formula	symmetry	system	method	remark	result	experimental value
Au3TiMg2	P4/mmm	(101) slab, 12.0 Å thick	MS-PBEl	-	density of electronic states g(E) within roughly 0.2 eV on either side of the Fermi level 0.530 states/eV per atom; degree of spin polarisation around EF 14.86 %; highest spin magnetic moment among all atomic sites 0.968 Bohr magnetons	-
Sr2HfPtO6	C2/m	-	HSE	-	theoretical largest gap near EF 3.552 eV; theoretical highest occupied to lowest unoccupied eigenvalue gap 3.552 eV	-
Mg2BrI3	Pm	sheet, 1 layer	PET-MAD-S 1.6+D3(BJ) (machine-learned potential)	-	formation energy per atom -1.5 eV/atom	-
kagome-staircase V2Ni3O8	-	gold substituting for nickel (Au_{Ni}) (site 2 of 2), 1/6 substitution	HSEsol	doubtful: the moment doesn't fit the electron count, so bands are partly filled on this k-mesh	theoretical largest gap near EF 1.539 eV; theoretical highest occupied to lowest unoccupied eigenvalue gap 0.000 eV; total spin moment ms of the cell 10 Bohr magnetons; highest spin magnetic moment among all atomic sites 1.702 Bohr magnetons	undoped V2Ni3O8 (Kagome staircase, commensurate antiferromagnetic state, Cmce): band gap 2.35 eV (single crystal, 1.6 K, optical absorption)
ZrV2Ga4	I4/mmm	-	rVV10	-	theoretical energy gap 0.0 eV	-
Ag2Se	Pnma	-	GGA-PBEsol	-	formation energy per atom 0.0 eV/atom	Ag2Se (P212121): formation enthalpy -37.67 kJ/mol
CuGdO2	R-3m	(11-20) slab, 5.4 Å thick	r²SCAN	-	net spin moment 1.8 μ_B/atom	-
Ti8Al2C3N3	P3m1	Nb substituting for Ti (site 4 of 8), 12.5% Nb	MS2	-	density of electronic states g(E) within roughly 0.4 eV on either side of the Fermi level 0.357 states/eV per atom	-